According to hybrid DFT (HSE06), tetragonal Ru2CoPtNi2Al6 (I4mm) has a calculated band gap of 0.00 eV.
According to AM05+SOC, tetragonal SrGa3Al (I4mm) has a calculated band gap of 0.00 eV.
At the DFT (r2SCAN) level, InAlN2 (P3m1) (+0.75% uniaxial strain along [0001]) shows a calculated band gap of 0.97 eV. In experiments on Al0.5In0.5N (alloy, wurtzite, P63mc), the optical gap is 2.56 eV (film, sputtered on sapphire, degenerate n-type 10^20-10^21 cm-3, Burstein-Moss shifted).
According to mBEEF, tetragonal KAgH2F4 (I422) has a calculated band gap of 3.54 eV.
At the DFT (r2SCAN) level, rhombohedral InGaZnO4 (R3m) (+0.75% strain applied along the [1-100] axis) shows a calculated band gap of 1.75 eV. In experiments on unstrained InGaZnO4 (R-3m), the band gap is 3.27 eV (powder, optical gap).
According to SCAN, kesterite Cu2CdGeSe4 (remark: doubtful: the gap is so narrow that the bands may be crossed or inverted) has a calculated band gap of 0.05 eV. When Cu2CdGeSe4 (tetragonal stannite, I-42m) is measured, the band gap is 1.2 eV (single crystal, 300 K, optical absorption).
According to DSH+SOC, Ba2La2O2SeS2 (C2/m) has a calculated band gap of 3.69 eV.
According to PBE0, CsSrCO3F (P-6m2) has a calculated band gap of 6.82 eV.